Calculated properties

Calculations on Pb2Zn2Se3Te (R3m) with r2SCAN yield a density of 5.997 g/cm³, a mean distance to the nearest neighbour of 2.662 Å, a lattice constant a of 4.218 Å, a lattice constant c of 49.05 Å and a mean distance from the Pb site to its 4 nearest neighbours of 2.968 Å. Calculations on CuIn3P2Se2 (P-4m2, No. 115) with HLE17 yield a hole mass (harmonic mean over directions) of 0.232 m_e. Calculations on ordered In0.75Ga0.25P0.75Sb0.25 (R3m, No. 160) (-3% uniaxial strain along [1-100]) with HSE06 yield a computed band gap of 0.59 eV. Calculations on MgMoO4 (Cmcm) with optPBE-vdW yield a bulk modulus of 62 GPa. Calculations on calcium zirconium nitride (CaZrN2) (R-3m, No. 166) (+1% biaxial strain in the (0001) plane) with PET-OMat-S (machine-learned potential) yield a volume of 13.6 Å³ per atom. Calculations on Y6Zn4InGa (C2/m) with r2SCAN yield a density of 5.804 g/cm³, a mean distance to the nearest neighbour of 3.049 Å, a lattice constant a of 15.30 Å, a lattice constant b of 5.085 Å, a lattice constant c of 8.812 Å and a β of the conventional cell of 125.1 °. With r2SCAN+D3(BJ), we obtain for calcium thioaluminate (CaAl2S4) (R-3m, No. 166) (+1.5% shear strain between [1-100] and [0001]) a computed smallest direct gap of 2.281 eV. When CaAl2S4 (Fddd) is measured, the optical gap is 4.83 eV (at 13 K, by optical absorption, on a single crystal). With PBEsol, we obtain for calcium zinc sulfide (Ca2Zn3S5) (R3m, No. 160) a hole mass (harmonic mean over directions) of 0.597 m_e. With r2SCAN+SOC, we obtain for Al4PN2Sb (P-4m2) a formation energy of -0.62 eV per atom. With PET-OMat-S (machine-learned potential), we obtain for alpha-SnS (Pnma) a volume of 25.7 Å³ per atom. When it is measured, the volume is 24.54 Å³/atom (diffraction). Calculations on silicon carbide (SiC) (C2/m, No. 12) with HSE06 yield a shortest distance from Si to its first shell of neighbours of 1.903 Å and a longest distance from Si to its first shell of neighbours of 1.917 Å. With HSE06, we obtain for ordered CdSe0.125Te0.875 (P-4m2, No. 115) a computed band gap of 1.45 eV.